crystal  symmetry  case  theory  remark  result  observed
Al3FeSc4  P4/mmm  -  DFT-r2SCAN  -  theoretical E_gap 0.0 eV  -
O6Sr2TaZr  P-1  vanadium incorporated on the Ta sublattice, 1 in 4  DFT (LDA)  doubtful: it includes the strain energy of another functional's geometry  substitution energy E_sub 0.1 eV  -
PtTi4Zn  P4/mmm  (101)-oriented surface, 8.9 Å film  DFT-r2SCAN  -  surface formation energy 2.2 J/m2  -
La2PbPd2  P4/mbm  Sn_Pb center, 1 in 6  DFT-HSE06  -  density of states within about 0.4 eV of the Fermi energy 0.472 states/eV per atom  -
C40 vanadium disilicide  P6422  (11-20)-oriented surface, 5.3 Å film  DFT-r2SCAN  -  average nearest-neighbor distance 2.447 Å; slab thickness between the outermost nuclei 4.407 Å; smallest interatomic separation 2.396 Å  -
NbPt2  Immm  Cd_Pt center, 1 in 18  DFT-r2SCAN  doubtful  substitution energy E_sub 1.3 eV  -
Bi7Hf4Sb  I-42m  -  HSE12s+SOC  -  volume per atom 26 Å³ per atom  -
Ca6SnSiO2  P4/mmm  -  DFT-HSE06  -  theoretical E_gap 0.4 eV  -
LaNi2AsN  Cmcm  -  BEEF-vdW  -  theoretical E_gap 0.0 eV  band gap 0 eV (metallic, no gap)
V2O5  Cc  neutral O vacancy (site 5 of 5), 28-atom cell  LC-ωPBE  doubtful  theoretical widest DOS gap near the Fermi level EF 7.342 eV  undoped V2O5 (Pmmn): band gap 2.23 eV
BiPd4Pt  C2/m  (010)-oriented surface, 8.5 Å film  DFT-r2SCAN  -  workfunction 4.7 eV  -
Ag2Br6Ru  R-3  sheet, 2 layers  rVV10  -  cleavage energy 0.4 J/m2  -
AgAlPdPt  P4mm  Pd_Al^0 center, 32-atom cell, from the pure elements  DFT-HSE06  doubtful: it includes the strain energy of another functional's geometry  E_form 2.2 eV  -
Hf3N4Nb  R-3m  (11-20)-oriented surface, 6.3 Å film  optPBE-vdW  -  workfunction 3.6 eV  -
Mg4SnSb  P4/mmm  -  DFT-PBEsol  -  density of states within about 0.2 eV of the Fermi energy 0.427 states/eV per atom  -
Co7Ir  Fm-3m  Ni_Co center (next to 12 Co), 1 in 28  DFT-PBEsol  -  density of states within about 0.4 eV of the Fermi energy 1.316 states/eV per atom; degree of spin polarisation around EF -37.94 %; total spin moment ms of the cell 44.65 Bohr magnetons; highest spin magnetic moment among all atomic sites 1.881 Bohr magnetons  -